[hybrid DFT (HSE06)] zircon-type ScVO4 (I41/amd), +3% biaxial strain in the (001) plane, other dimensions held: theoretical band gap = 4.23 eV; vs experiment: unstrained ScVO4 (I41/amd): optical gap 3.49 eV (77 K, lowest band of the luminescence excitation spectrum)
[HSE06+D3] LaSeCl (Pmmn, #59), lattice parameters set to YSeCl values: theoretical band gap = 2.77 eV
[DFT (PBEsol)] intermetallic Ru2CoPt4Cu (P4/mmm, #123), (001) in-plane biaxial strain of -1.5%: theoretical band gap = 0.00 eV
[DFT (r2SCAN)] In2AlP3 (C2/m), +1.5% biaxial strain in the (001) plane: theoretical band gap = 0.00 eV
[HSE12s] TiPt2Al (Fm-3m): theoretical band gap = 0.00 eV
[hybrid DFT (HSE06)] neodymium aluminum silicide (NdAlSi2) (P-3m1, #164), +2.4% equibiaxial strain in (0001), other strain components zero: theoretical band gap = 0.00 eV
[HISS] intermetallic UV2 (Fd-3m, #227): theoretical band gap = 0.00 eV
[SCAN] lead tin sulfide (Pb3SnS4) (P-1, #2), ordered C2/m structure with 42% unlike-atom pairs: theoretical band gap = 0.33 eV
[MS2] y-YDS, sheared by +6.75% between the [001] and [010] axes: theoretical band gap = 5.58 eV
[HSE06+D3(BJ)] C28H24N2O4S4 (P-1, #2), under an applied pressure of 1.5 GPa (remark: doubtful: the cell isn't fully relaxed): theoretical band gap = 1.67 eV
[r²SCAN+rVV10] zinc gallium aluminum sulfide (ZnGaAlS4) (I-4, #82), (001) in-plane biaxial strain of -1.2%: theoretical band gap = 3.51 eV
[hybrid DFT (HSE06)] ordered In2Se0.5S0.5 (R-3m, #166): theoretical band gap = 0.00 eV
[r²SCAN+D3(BJ)] CO2 (carbon dioxide) (Pbcn, #60), under an applied pressure of 6 GPa: theoretical band gap = 7.58 eV
[DFT (PBEsol)] palladium copper silicide (PdCu2Si) (Amm2, #38): theoretical band gap = 0.00 eV
[evGW@r²SCAN] potassium calcium fluoride (K3Ca2F7) (I4/mmm, #139): theoretical band gap = 11.08 eV
[hybrid DFT (HSE06)] intermetallic Pd2In3 (P63/mmc, #194): theoretical band gap = 0.00 eV
[DD-r²SCANH] CsCl-type caesium bromide (Pm-3m, #221): theoretical band gap = 7.12 eV; vs experiment: band gap 7.3 eV (CsCl type, mostly low-temperature values)
[HSE12s] Rb3CrTe4 (I-43m), -1.5% biaxial strain in the (001) plane: theoretical band gap = 0.00 eV
[HSE06@PBE] rhombohedral Ba2BiTaO6, -2.4% strain along [11-20], no Poisson relaxation (remark: doubtful: the cells may differ in a second way, such as a distortion that only some of them made, so their differences needn't come from the stated change): theoretical band gap = 3.46 eV; vs experiment: Ba2BiTaO6 (R-3): band gap 3.2 eV (film, 40 nm, optical absorption)
[LDA (VWN)] Ge6Se5Te (C2/m, #12), under an applied pressure of 4 GPa: theoretical band gap = 0.00 eV
[DFT (PBEsol)] YPdAl5 (P4/mmm): theoretical band gap = 0.00 eV
[hybrid DFT (HSE06)] W3VCrN5 (R3m), at 1.5 GPa (remark: not the ground state): theoretical band gap = 0.00 eV
[hybrid DFT (HSE06)] intermetallic MoFeGa (Imm2, #44), UUD spin structure (remark: doubtful: it relaxed to a cell whose proportions differ from the given one's by over 8%): theoretical band gap = 0.00 eV
[hybrid DFT (HSE06)] Pb2LiCuS2F2 (P-4m2): theoretical band gap = 2.05 eV
[hybrid DFT (HSE06)] NiMoO3 (R-3): theoretical band gap = 0.00 eV
[HSE06+D3(BJ)] CH3Cl (P21/c): theoretical band gap = 6.88 eV
[DFT (PBEsol)] AlGaTa2O8 (Cm): theoretical band gap = 4.01 eV
[r²SCAN+D3(BJ)] HfZrV6Ge4 (Amm2), -2.4% biaxial strain in the (001) plane: theoretical band gap = 0.00 eV
[hybrid DFT (HSE06)] vanadium molybdenum oxide (V2MoO8) (P1, #1), Cm site ordering (remark: doubtful: a label or description may not fit the structure that was computed): theoretical band gap = 1.57 eV
[hybrid DFT (HSE06)] CsGeTaS5 (P-1), at 2 GPa: theoretical band gap = 1.58 eV; vs experiment: CsGeTaS5 (triclinic) at ambient pressure: band gap 1.99 eV
[DD-RSH-CAM] C9H6CrO3 (benchrotrene) (P21/m, #11): theoretical band gap = 6.14 eV
[vdW-DF] LaSO (Cmce, #64): theoretical band gap = 1.53 eV; vs experiment: optical gap 2.56 eV (the onset of absorption within the sulphur pairs, at an unstated temperature, by diffuse reflectance, on a powder)